Simulation summary

Experimentally, RbI (Fm-3m) at ambient pressure has a volume of 49.21 Å³/atom (diffraction). When rock-salt RbI in Fm$\bar{3}$m, no. 225 (at 0.5 GPa) is calculated with r2SCAN meta-GGA, the atomic volume is 48.7 Å^3/atom.
We ran DFT (PBE) on Co$_{3}$Ni$_{2}$Si$_{10}$ in Immm, no. 71 (+2.4% uniaxial strain parallel to [100]) and found that its atomic volume is 13.1 Å^3/atom.
We ran MACE-MPA-0+D3(BJ) (machine-learned potential) on CdSc$_{2}$O$_{4}$ in Fd$\bar{3}$m, no. 227 (remark: without LO-TO splitting) and found that its top zone-centre optical mode is 622 cm^-1.
When LaSnAlTiO$_{6}$ in F$\bar{4}$3m, no. 216 is calculated with DFT (PBE) (remark: doubtful), the hole effective mass (harmonic mean over directions) is 0.872 m_e.
We ran DFT (PBEsol) on Ta2MoOs in Fm-3m (+3% biaxial strain in the (001) plane) and found that its atomic volume is 16.6 Å^3/atom.
When B2NAs in P3m1 is calculated with HSE06 hybrid DFT, the theoretical band gap is 0.27 eV.
We ran DFT (PBEsol) on MgH2 in Pnma and found that its theoretical minimum direct band gap is 3.197 eV.
When TiCoCuAl in Pmmm, no. 47 is calculated with MACE-MPA-0 (machine-learned potential) (remark: without LO-TO splitting), the top zone-centre optical mode is 336 cm^-1.
We ran vdW-DF-cx on In5GaP6 in P-4m2 and found that its formation enthalpy is -0.20 eV per atom.
When Zn$_{2}$HfSnO$_{6}$ in R3, no. 146 (biaxially strained by +1.6% in the (10$\bar{1}$0) plane) is calculated with r2SCAN meta-GGA, the theoretical minimum direct band gap is 3.003 eV.
When Cs$_{2}$ClBr in Fm$\bar{3}$m, no. 225 is calculated with SevenNet-l3i5 (machine-learned potential), the bulk modulus B$_{0}$ is 14 GPa.
When TiTaNbN3 in C2 is calculated with revPBE, the near-Fermi-level density of states (DOS, window half-width ≈ 0.4 eV) is 0.416 states/eV per atom.